Computed values

27R-silicon carbide, +1% [0001] uniaxial strain; r2SCAN+D3(BJ); calculated min. direct gap: 3.605 eV [measured: unstrained SiC (3C, F-43m): smallest direct gap = 6.0 eV (298 K)]
Ga3InNAs3 (Pmm2); HISS (remark: doubtful); calculated min. direct gap: 0.693 eV
lead cadmium sulfide (PbCd3S4) (Cm), +2% (100) biaxial strain; r2SCANh; calculated min. direct gap: 2.686 eV
MgZn2O3 (I4/mmm), -1.6% biaxial strain in the (001) plane; r2SCAN; calculated min. direct gap: 3.530 eV [measured: MgZn2O3 (alloy, P63mc): band gap = 3.99 eV (film, optical transmission)]
Cd4Mg2Se3STe2 (C2); HSE06; calculated min. direct gap: 1.776 eV
Sr4S2BrCl3 (Cm); DD-r2SCANH; calculated min. direct gap: 6.297 eV
lanthanum yttrium niobium oxide (LaYNb2O8) (I-4); GW (G₀W₀@r2SCAN); calculated min. direct gap: 5.976 eV
cubic spinel cadmium indate; HSE06; calculated min. direct gap: 2.608 eV
magnesium zinc cadmium telluride (MgZnCd2Te4) (Cm), +3% (010) biaxial strain; DD-r2SCANH; calculated min. direct gap: 1.970 eV
lanthanum molybdenum nitride (LaMoN3) (Pmc21), +0.8% [010] uniaxial strain; DD-RSH-CAM+SOC; calculated min. direct gap: 2.192 eV
radium strontium selenide (Ra3SrSe4) (Cmmm), lattice parameters set to Ra3SrS4 values; HSE06; calculated min. direct gap: 2.738 eV
pyrite-type SiO2 (Pa-3); r2SCAN+D4; calculated min. direct gap: 5.476 eV [measured: SiO2 (P42/mnm): optical gap = 8.75 eV (single crystal, 290 K, optical absorption threshold)]
LaAlO3 (lanthanum aluminate) (P63/mmc); HSE06; calculated min. direct gap: 5.016 eV [measured: LaAlO3 (perovskite, R-3c): band gap = 5.6 eV]
cesium potassium silver oxide (CsKAg2O4) (C2); B3PW91; calculated min. direct gap: 3.398 eV
CdZn4S3Te2 (R3m), P = 1 GPa; WC; calculated min. direct gap: 0.379 eV
GeZr2O6 (Cm), lattice parameters set to HfZr2O6 values; CAM-B3LYP; calculated min. direct gap: 7.247 eV
scandium platinum phosphide (ScPtP) (F-43m); PBEsol; calculated min. direct gap: 0.246 eV
full-Heusler TaRu2Al; HSE06 (remark: doubtful); calculated min. direct gap: 0.938 eV
zinc-blende BeS (F-43m), -1% biaxial strain in the (111) plane; GLLB-SC; calculated min. direct gap: 7.406 eV
francium scandium oxide (FrScO2) (P63/mmc); HSE06; calculated min. direct gap: 4.232 eV; hole effective mass (harmonic mean over directions): 0.817 m_e; shear modulus (VRH average): 50.21 GPa; Young's modulus E in the Hill approximation: 128.9 GPa; single-crystal elastic constant C11: 221.3 GPa; single-crystal elastic constant C12: 76.04 GPa
rubidium cadmium bismuth fluoride (RbCdBiF6) (P312); HSE06; calculated min. direct gap: 6.128 eV
BSi2P (I-42d); r2SCAN; calculated min. direct gap: 0.564 eV
Zn2Ge2P2SbAs (P1); DD-RSH-CAM+SOC; calculated min. direct gap: 1.103 eV
lutetium copper oxide (LuCuO2) (P63/mmc); AM05; calculated min. direct gap: 2.458 eV
lanthanum bismuth aluminum oxide (LaBiAl2O6) (Imm2), +1.5% [100] uniaxial strain; LDA (remark: doubtful: this method may have relaxed the cell to another structure than the given one); calculated min. direct gap: 3.048 eV
Cu2ZnSnSeTe3 (Cm), +2% (001) biaxial strain; HSE06 (remark: doubtful); calculated min. direct gap: 0.506 eV
magnesium zinc thallium fluoride (MgZnTl2F6) (Fm-3m); PBEsol; calculated min. direct gap: 3.905 eV
Rb2SeI4 (I4/mmm); HSE06; calculated min. direct gap: 2.605 eV; hole effective mass (harmonic mean over directions): 3.953 m_e; shear modulus (VRH average): 4.06 GPa; Young's modulus E in the Hill approximation: 10.27 GPa; single-crystal elastic constant C11: 15.14 GPa; single-crystal elastic constant C12: 3.26 GPa
wolframite-type GaTaO4 (P2/c), -1% uniaxial strain along [100]; HSE06; calculated min. direct gap: 5.388 eV
NaH3N3C3O3Cl (R3m); HSE06; calculated min. direct gap: 6.396 eV
InS (R-3m); HSE06+D3(BJ); calculated min. direct gap: 1.642 eV [measured: InS (Pnnm): smallest direct gap = 2.44 eV (single crystal, 300 K, optical measurements)]
BaTiO3 (barium titanate) (R-3); HSE03; calculated min. direct gap: 4.975 eV [measured: BaTiO3 (tetragonal, P4mm): smallest direct gap = 3.05 eV (single crystal, 298 K, from k^2 extrapolation, optical absorption edge)]